Simulation summary

Calculations on the hexagonal GaInAc (10-13) surface in P6_3mc, hexagonal with r2SCAN+rVV10 yield a surface energy σ of 1.10 J/m2. With r2SCAN, we obtain for vacancy-ordered double perovskite SnCs2Cl6 a crystal density of 3.45 g cm⁻³, a formation energy with respect to competing phases of -85 meV per atom and a cohesive energy (E_coh) of 3.18 eV per atom. With a learned potential, quasi-harmonic to first order, on a structure that the potential relaxed and DFT didn't, we obtain for orthorhombic Al5Mn13Cu6Te24 in C222, orthorhombic a thermal expansion coefficient along the c axis at 300 K from a machine-learned potential of 0.9 ppm/K. With r2SCAN, we obtain for orthorhombic AlK5O4 in Pbca, orthorhombic a compression modulus of 35 GPa. Calculations on monoclinic ScLi3At6 in C2/m, monoclinic (wavelength: 193) with HSE06 with independent particles yield an α at 193 nm based on the HSE06 electronic structure of 82.74 per μm, a HSE06 high-frequency dielectric constant in the independent-particle approximation of 5.12 and a constringence from HSE06 hybrid-functional bands of 8.6. Calculations on TaMn11Ga3Sn in Pm-3m with r2SCAN yield a shear modulus of elasticity of 45 GPa and an E-modulus of 118 GPa. Calculations on the hexagonal AlBaGe (20-23) surface in P6_3/mmc, hexagonal with r2SCAN yield a surface energy σ of 0.69 J/m2. Calculations on Al2N3H3 in Cmc21 with r2SCAN yield a crystal density of 2.33 g cm⁻³, a formation energy with respect to competing phases of 34 meV per atom and a cohesive energy (E_coh) of 4.52 eV per atom. Calculations on orthorhombic CrVO4 in Cmcm (temperature: 300) with r2SCAN yield a four-phonon scattering fraction for heat-carrying modes at 300 K from the Boltzmann transport equation with r2SCAN of 3.3 % and a phonon mean free path at 50% cumulative lattice thermal conductivity at 300 K (BTE, r2SCAN) of 75.2 nm. With r2SCAN, we obtain for the (103) surface of PrIr2Si2 in P4/nmm a surface energy σ of 1.69 J/m2. Calculations on the rhombohedral ordered La2Sn1.5Ge0.5O7 (0001) surface in R-3m, rhombohedral with r2SCAN yield a surface energy σ of 1.29 J/m2. With G₀W₀@r2SCAN (with r2SCAN's spin-orbit coupling added), we obtain for monoclinic InKP2 in P2_1, monoclinic a calculated lowest direct energy gap at the G0W0 level including spin–orbit interaction of 2.60 eV and a calculated offset of the smallest direct gap above the band gap in G0W0 with SOC of 0.58 eV. Calculations on CuPt-type In0.5Ga0.5P with HSE06 yield a calculated band gap of 1.49 eV. When it is measured, the band gap is 1.85 eV (CuPt-ordered, 298 K, ordered alloy, smallest gap observed). Calculations on orthorhombic Sb2TeS2 in Pnma, orthorhombic (temperature: 900, bands: hse06, carriers: holes, doping: 19) with phonons at Γ and the response to a field (r2SCAN+rVV10) yield a polar phonon effective energy ħω_eff of 18 meV. Calculations on Y2WN4 in Pnma with r2SCAN yield a volume per atom of 15.4 A^3/atom. Calculations on monoclinic ordered Ra2BaHf2.5Ti0.5O9 in C2/m, monoclinic with r2SCANh yield a calculated lowest direct bandgap of 4.04 eV, a crystal density of 9.20 g cm⁻³ and a formation energy with respect to competing phases of 11 meV per atom. With Meep, on r2SCAN+rVV10 with the gap of HSE06, we obtain for CuI in C2/m a wire-grid PER at 193 nm of 36.3 dB and a WGP transmittance at 193 nm of 23 %. Calculations on Ag6PbSnGe6Si2P12 in Cm with r2SCAN with the gap of HSE06, with independent particles yield a k_film(365 nm) of 2.47 and a thin-film refractive index (n) at λ = 365 nm of 3.96. With r2SCAN, we obtain for monoclinic Si3N4 in P2/m, monoclinic (temperature: 300) a maximum directional lattice thermal conductivity at 300 K from the Boltzmann transport equation with r2SCAN of 273.82 W/mK, an average LTC at 300 K excluding isotope scattering, from r2SCAN Boltzmann transport calculations of 178.86 W/mK, a four-phonon scattering fraction for heat-carrying modes at 300 K from the Boltzmann transport equation with r2SCAN of 2.1 %, a phonon mean free path at 50% cumulative lattice thermal conductivity at 300 K (BTE, r2SCAN) of 259.6 nm, a r2SCAN-BTE κl ∥ a at 300 K of 132.96 W/mK and a lattice thermal cond. κ_latt ∥ b (T = 300 K, r2SCAN, Boltzmann eq.) of 273.82 W/mK. Experimentally, Si3N4 (P63/m) has a thermal conductivity of 69 W/(m K) (in the basal plane, 300 K). Calculations on rhombohedral Bi3PTe2Br2 in R3m, rhombohedral with rev-vdW-DF2 (remark: with spin-orbit coupling) yield a formation energy with respect to competing phases of 58 meV per atom. With Boltzmann equation in r2SCAN, we obtain for rhombohedral AlAuO2 in R-3m, rhombohedral (temperature: 300) a r2SCAN BTE lattice thermal conductivity at 300 K, averaged over x, y and z of 38.81 W/mK, a worst-direction phonon thermal conductivity kph at 300 K (Boltzmann transport, r2SCAN) of 35.21 W/mK, a κph anisotropy ratio (max/min, 300 K, r2SCAN-BTE) of 1.15, a r2SCAN BTE mode-averaged phonon linewidth normalized by frequency at 300 K of 0.79 % and a fractional contribution of intermode tunnelling to κph at T = 300 K from the phonon Boltzmann equation in r2SCAN of 0.39 %. Calculations on LiAl3GeSb2 in Imm2 with r2SCAN yield a crystal density of 3.93 g cm⁻³, a formation energy with respect to competing phases of 29 meV per atom and a cohesive energy (E_coh) of 3.32 eV per atom. With Meep, on r2SCAN, we obtain for tetragonal Tc4V2Nb8O7 in P4/mmm, tetragonal a wire-grid PER at 365 nm of 35.9 dB and a WGP transmittance at 365 nm of 64 %. Calculations on tetragonal Al2NbTi in P4/mmm, tetragonal with PBEsol yield a total magnetic moment per atom of 0.00 Bohr magnetons per atom. Calculations on VCr3SiB4 in Imm2 with r2SCAN yield a crystal density of 5.92 g cm⁻³, a cohesive energy (E_coh) of 5.43 eV per atom and a N(EF) of 0.339 per eV per atom. With HSE06, we obtain for copper metaborate CuB2O4 a calculated band gap of 3.75 eV. In experiments on CuB2O4 (I-42d), the optical gap is 3.8 eV (onset of charge-transfer absorption; weaker crystal-field absorption at 1.35-2.5 eV). With r2SCAN, we obtain for monoclinic Sc5O7 in C2/m, monoclinic a ρph(300 K) along the best-conducting direction (r2SCAN) of 27.27 μΩ cm. Calculations on rhombohedral NiGe2O5 in R3, rhombohedral with r2SCAN+U yield a shear modulus of elasticity of 66 GPa and an E-modulus of 173 GPa. With r2SCAN+rVV10, we obtain for orthorhombic Sn5AlNa in Cmc2_1, orthorhombic a compression modulus of 39 GPa. With r2SCAN, we obtain for Mg2Zr2(TeO6)(BO3)2 in R3 a volume per atom of 10.7 A^3/atom. Calculations on trigonal Al2Li2Sb2O9 in P-3c1, trigonal (no spin) with r2SCAN yield a shear modulus of elasticity of 103 GPa and an E-modulus of 260 GPa. With r2SCAN, we obtain for the monoclinic In4BaSe7 (010) surface in Pc, monoclinic a surface energy σ of 0.39 J/m2.